DFT results

C2 Hf1 Si1 (space group P-4m2, No. 115) by r2SCAN (remark: doubtful: it includes the strain energy of another functional's geometry) => ΔH_f -0.1 eV per atom
Mo1 S6 Se2 W3 (space group Cm, No. 8), uniaxial strain ε = +1.6% along [001] by r2SCAN => computed lowest direct bandgap 1.531 eV
α-alane (AlH3), -1.6% (0001) biaxial strain by r2SCAN (remark: without LO-TO splitting) => highest phonon wavenumber at q = 0 (without LO–TO splitting) 2071 cm⁻¹
Bi1 In1 O3 (space group R-3, No. 148) by revPBE => atomic volume 16 Å³/atom [observed: Bi1 In1 O3 (Pna21): volume 13.99 Å³/atom (diffraction)]
MgZnO2 (space group P3m1), at 10 GPa by PBE+D3 => atomic volume 11 Å³/atom
Nb1 S8 W3 (space group P-6m2, No. 187), +2.4% (0001) biaxial strain by revPBE (remark: doubtful: the average over energy may be far from the value at the Fermi level itself, and can even change the other way) => N(E) within ~0.4 eV of E_F 0.191 states/eV per atom
GeS, sheet by PBE+D3(BJ) => electron affinity χ 3.3 eV
Cl2 Mg1, 2D slab by r2SCAN+rVV10 => electron affinity χ 1.6 eV
WMoTe4, sheet by PBEsol => mean nearest-neighbor separation 2.702 angstrom, thickness between the outermost atoms 3.613 angstrom, cell length a 3.486 angstrom, b 6.039 angstrom, mean distance d_avg of the 3 nearest atoms from the Te site 2.704 angstrom
luzonite Al0.25Ga0.75As by PBEsol => atomic volume 23 Å³/atom
SnO (space group Cmc21) by HSE06@PBE => computed bandgap 2.1 eV [observed: SnO (P4/nmm): band gap 0.7 eV]
Fe4GeSi3 (space group R3), -1% biaxial strain in the (0001) plane by PBEsol => ε_zz (z normal to the (0001) plane) 0.646 %
Hf1 O8 Ti2 Zr1 (space group Pm, No. 6) by MACE-MPA-0+D3(BJ) (machine-learned potential) => atomic volume 11 Å³/atom
Hg1 Pb3 S4 (space group R-3m, No. 166) by HSEsol => computed bandgap 0.9 eV
Sn5SSe5Te4 (space group P3m1) by PBE (remark: doubtful: it includes the strain energy of another functional's geometry) => ΔH_f -0.2 eV per atom
Cd1 Mg1 S4 Zn2 (space group P3m1, No. 156) by PBEsol => bulk elastic modulus 67 GPa
CaCu2O2 (space group I41/amd), +0.8% uniaxial strain along [110] by PBE (remark: doubtful) => stress along the uniaxial loading direction (positive for tension) 0.456 GPa
ordered ZrGa1.5Al1.5 (space group P-4m2, No. 115) by PET-OMAD-S (machine-learned potential) => single-crystal elastic constant C44 60.44 GPa
Al1 La2 O6 Sc1 (space group C2/m, No. 12) by r2SCAN => atomic volume 12 Å³/atom
ordered Hf0.75Zr0.25S2 (space group C2/m, No. 12), +3% (100) biaxial strain by PBE+D3(BJ) => atomic volume 23 Å³/atom
BaNCTeCl (space group P21/m), -1.2% biaxial strain in the (100) plane by PW91 => CBM effective mass 1.37 mₑ
α-Si3N4, +1% (11-20) biaxial strain by r2SCAN => m_h* (harmonic average over directions) 1.439 mₑ
Ge1 O6 Si2 (space group C222, No. 21), +3% (010) biaxial strain by HSE06@PBE => computed lowest direct bandgap 6.404 eV
bcc Fe (space group Im-3m, No. 229) by PBE => single-crystal elastic constant C12 148.5 GPa, single-crystal elastic constant C44 97.63 GPa, max. atomic spin moment m_s 2.201 μB, Voigt-Reuss-Hill Poisson ratio ν_VRH 0.311, longitudinal wave speed c_L in a polycrystal 6.083 km/s, transverse elastic wave velocity in the polycrystal 3.185 km/s [observed: C12 135 GPa (single crystal, 293 K), C44 117 GPa (298 K, ambient conditions), ordered moment 2.18 μB (for Fe, spin moment, 3d plus 4s, neutron diffraction), Poisson's ratio 0.293 (bcc), longitudinal speed of sound 5.85 km/s (polycrystal, 293 K), transverse speed of sound 3.325 km/s (298 K)]